1. YAlO3 in P63cm: HSE06 calculated E_g^dir 5.71 eV, calculated energy gap including spin-orbit interaction 5.71 eV, mass density 4.69 g/cm³, energy relative to competing phases 92 meV/atom [observed: YAlO3 (GdFeO3 type, Pnma): density 5.36 g/cm³]
2. Ir2MgPr2 in Immm, No. 71: r2SCAN ΔE_f -0.65 eV/atom
3. AsMgPSn in Cc, No. 9: r2SCAN magnetization M 0.00 μ_B/atom
4. BaZrN2 in P4/nmm, (001) surface: LDA surface energy 0.70 J m⁻²
5. AlS in P63/mmc, No. 194, (0001) slab: r2SCAN+rVV10 χ (semilocal DFT) 4.31 eV, semilocal ionization energy 5.87 eV
6. Ca15MgSb16Sr8 in Cm, No. 8: HSEsol ΔE_f -1.16 eV/atom
7. CrO2F2 in P21/c: r2SCAN+rVV10 barrier height for layer gliding 7.12 meV Å⁻², energy barrier for interlayer sliding at the more resistant gap if two exist 7.12 meV Å⁻²
8. LiNa3O5W in P-1, No. 2: an optimally tuned hybrid (PBE-based, with a spin-orbit correction) excess of the minimum direct energy gap over E_g as predicted by the optimally tuned hybrid 0.00 eV
9. O3RhY in Pnma, No. 62, (121) slab: r2SCAN+rVV10 surface energy 2.06 J m⁻²
10. PbTe3Y4 in I4/mmm, No. 139: r2SCAN+rVV10 particle elongation (Gibbs–Wulff construction) 1.03, equilibrium crystal shape (ECS) flatness 1, Wulff-averaged surface energy 0.65 J m⁻², 5 nm particle formation energy -1.243 eV/atom, Wulff crystal sphericity 0.81, proportion of the equilibrium crystal habit covered by {001} faces 31.9 %
11. AlHf2Si2 in P4/mbm, No. 127: r2SCAN+rVV10 magnetization M 0.00 μ_B/atom
12. CsOSe2Ti2 in P4/mmm, No. 123, (001) slab: r2SCAN work function φ 1.24 eV
13. L21 Co2FeGe, (111) slab: r2SCAN surface energy 2.36 J m⁻²
14. Ba2P3Zn2 in C2/m, No. 12, Na_i: r2SCAN+rVV10 (remark: may include the filling of a band) E_b of one added Na atom -0.09 eV, insertion voltage V_ins (one Na atom added) -0.09 V
15. Cu3GaIn2Se6 in C2, No. 5: HSE06 calculated E_g^dir 0.99 eV, calculated energy gap including spin-orbit interaction 0.91 eV
16. HfO3Pb in I4/m, No. 87: HSE06 calculated E_g^dir 3.48 eV, calculated energy gap including spin-orbit interaction 3.33 eV, mass density 8.30 g/cm³, energy relative to competing phases 87 meV/atom [observed: HfO3Pb (perovskite, Pbam): band gap 3.4 eV (optical measurement)]
17. CaZrTeO6 in P312: r2SCAN+rVV10 shear elastic modulus 52 GPa, modulus of elasticity in tension 134 GPa
18. CdIn2GeN4 in I-42m, Cd on In's site: r2SCAN, against HSE06's band edges acceptor level position above E_v 0.21 eV, distance of the deepest charge transition level from the closer band edge 0.21 eV
19. AlCu2GaTe4 in I-4, No. 82, (100) slab: the study of adsorption in HSE06+D4 (starting from r2SCAN+rVV10's structures) HSE06+D4 adsorption energy of oxygen 0.37 eV, HSE06+D4 adsorption energy of sulfur -1.36 eV, HSE06+D4 adsorption energy difference (O minus S) 1.722 eV
20. Li3Ga7 in R-3m: r2SCAN+rVV10 mean atomic volume 17.3 Å³/atom
21. AgAlSiTe4 in I-4, No. 82: r2SCAN+rVV10 shear elastic modulus 19 GPa, modulus of elasticity in tension 49 GPa
22. Co2FePb in Fm-3m: r2SCAN highest magnetic moment on any atom 3.19 μ_B, μ_0M_s 1.25 T, unsigned degree of spin polarisation at E_F 99 %, min(E_non-FM) − E_FM 129 meV per magnetic atom
23. S4SnZn2 in I-42m, No. 121: r2SCAN bulk modulus K 42 GPa
24. Ag4Cu3 in I4/mmm, No. 139, (107) slab: RPBE surface energy 0.74 J m⁻²